First-principles data

formula  symmetry  case  lab value  method  remark  result
cerium nickel oxide Ce$_3$Ni$_2$O$_6$  I4/mmm, No. 139  -  -  HSE06  -  average DOS within approximately ±0.4 eV of the Fermi level 0.198 states/eV per atom; spin polarization near the Fermi level 98.72 %; maximum local spin moment 0.841 μB
Ba4SrAu2S7O  Cm  +1.5% biaxial strain in the (100) plane  -  HSE06  -  unit-cell parameter a 12.73 Å; lattice constant b 9.796 Å; c-axis lattice parameter 8.235 Å; D$_{calc}$ 5.226 g/cc; mean distance to the closest neighbouring atom 2.495 Å; shortest center-to-vertex distance in the Ba coordination polyhedron 2.518 Å
InPd  P63/mmc  on the lattice of InCu  -  r2SCAN  -  mean distance to the closest neighbouring atom 2.578 Å; mean Pd-site bond distance (CN = 8) 2.645 Å
magnesium vanadium sulfide MgV$_2$S$_6$  C2/m, No. 12  -  -  PBEsol  -  atomic volume 22 A^3/atom
RbCl  P63/mmc  -  RbCl (NaCl structure, Fm-3m): band gap 8.35 eV  PBEsol  -  computed minimum vertical band gap 4.541 eV
intermetallic TiTaPtAl$_5$  Pmm2, No. 25  -  -  PBEsol  -  K$_0$ 140 GPa
Cd2Zn3Se5  R3m  on the lattice of Cd2Zn3S5  -  mBJ  -  computed minimum vertical band gap 2.315 eV
hafnium molybdenum platinum sulfide HfMo$_2$PtS$_8$  C2/m, No. 12  -  -  HSE06  -  E$_f$ -0.7 eV per atom
Ca$_2$NH  P$\bar{3}$m1, No. 164  -  -  r²SCAN+D3(BJ)  -  E$_f$ -0.9 eV per atom
palladium nickel germanide PdNiGe  P4/nmm, No. 129  -1% axial strain in the [001] direction  -  LDA  -  average DOS within approximately ±0.2 eV of the Fermi level 0.154 states/eV per atom; energy difference ΔE with respect to the unstrained lattice 0.931 meV per atom; σ (uniaxial, tension positive) -2.346 GPa
nickel boride NiB$_2$  Pmmn, No. 59  -  -  LDA  -  computed electronic band gap 0.0 eV
ordered Sc$_2$GeBr$_{1.5}$Cl$_{0.5}$  Cm, No. 8  -  -  HSE06+D3(BJ)  doubtful  computed minimum vertical band gap 0.255 eV
intermetallic Rh$_7$In  Fm$\bar{3}$m, No. 225  -  -  HSEsol  without LO-TO splitting  highest phonon wavenumber at q = 0 (without LO–TO splitting) 270 cm^-1
PdIn2SnBi  P3m1  on the lattice of CuIn2SnBi  -  PBEsol  -  average DOS within approximately ±0.2 eV of the Fermi level 0.427 states/eV per atom
ordered LaCN$_2$I$_{0.5}$Br$_{0.5}$  Pm, No. 6  -  -  AM05  -  atomic volume 18 A^3/atom
intermetallic Pt$_3$Au$_6$ZnHg$_2$  Cmm2, No. 35  +2% (100) biaxial strain  -  r2SCAN  -  longest Hg bond length in the first coordination shell 3.097 Å; (100) out-of-plane strain -2.985 %
CaCN2  R-3m  -  volume 14.54 Å³/atom (diffraction)  AM05  -  atomic volume 15 A^3/atom
yttrium iron silicide YFe$_2$Si$_2$  Fmmm, No. 69  -  -  HSE06  -  computed electronic band gap 0.0 eV
ordered Hg$_{0.25}$Mg$_{0.75}$S$_{0.75}$Te$_{0.25}$  R3m, No. 160  -  -  PBEsol  doubtful: the gap is so narrow that the bands may be inverted  electron effective mass m* 0.09 m_0
intermetallic Zr$_3$RuAl$_3$Sn$_2$  P$\bar{6}$2m, No. 189  -  -  PBEsol  -  atomic volume 19 A^3/atom
indium sulfide InS  R$\bar{3}$m, No. 166  -3% (0001) biaxial strain  -  r²SCAN+D3(BJ)  -  energy difference ΔE with respect to the unstrained lattice 16.05 meV per atom; average in-plane normal stress (+ tensile, − compressive) -3.336 GPa
niobium zirconium nitride NbZrN  P4/nmm, No. 129  -  -  HSE12+SOC  -  computed electronic band gap 0.0 eV
ordered Mg$_{0.2}$Hg$_{0.4}$Zn$_{0.4}$Se  I$\bar{4}$m2, No. 119  -  -  LAK  doubtful: it includes the strain energy of another functional's geometry  E$_f$ -0.6 eV per atom
HfTa3In8  I4/mmm  -  -  PBEsol  -  E$_f$ 0.0 eV per atom
Ti$_2$CN$_4$  P$\bar{3}$m1, No. 164  -  -  PBEsol  -  harmonic mean of the directional hole effective masses 1.042 m_0; G$_H$ 27.96 GPa; VRH-averaged elastic modulus E 79.85 GPa; elastic constant C$_{11}$ 219.2 GPa; elastic constant C$_{12}$ 165.2 GPa
In3Al2SbSe6  C2/m  -  -  PET-MAD-S 1.6 (machine-learned potential)  -  atomic volume 25 A^3/atom
Ga$_3$Al$_2$N$_3$P$_2$  R3m, No. 160  -  -  PBEsol  without LO-TO splitting  highest phonon wavenumber at q = 0 (without LO–TO splitting) 702 cm^-1
intermetallic Ni$_2$AgCuIn$_2$  P3m1, No. 156  -3% (11$\bar{2}$0) biaxial strain  -  HSEsol  -  atomic volume 14 A^3/atom
ordered In$_{0.4}$Ga$_{0.6}$P$_{0.6}$Sb$_{0.4}$  R3m, No. 160  -  -  MACE-MPA-0 (machine-learned potential)  -  elastic constant C$_{44}$ 19.82 GPa; Poisson's ratio (Voigt–Reuss–Hill average) 0.317; H$_V$ (empirical estimate) 3.414 GPa; polycrystalline longitudinal sound velocity 4.173 km s⁻¹; polycrystalline transverse sound velocity 2.160 km s⁻¹; elastic Debye temperature θ$_D$ 241.3 K
Cd$_2$Sn$_2$As$_2$BiSb  C2, No. 5  -  -  r2SCAN  -  D$_{calc}$ 6.079 g/cc; mean distance to the closest neighbouring atom 2.712 Å; unit-cell parameter a 14.21 Å; lattice constant b 6.302 Å; c-axis lattice parameter 6.456 Å; β angle of the conventional unit cell 117.0 deg
ordered GaSi$_{0.25}$Ge$_{0.75}$P  Cm, No. 8  -  -  PBEsol  -  polycrystalline longitudinal sound velocity 5.881 km s⁻¹; polycrystalline transverse sound velocity 3.481 km s⁻¹; elastic Debye temperature θ$_D$ 417.5 K
Cd2ZnSe3  Cc  -  -  PBEsol  -  atomic volume 26 A^3/atom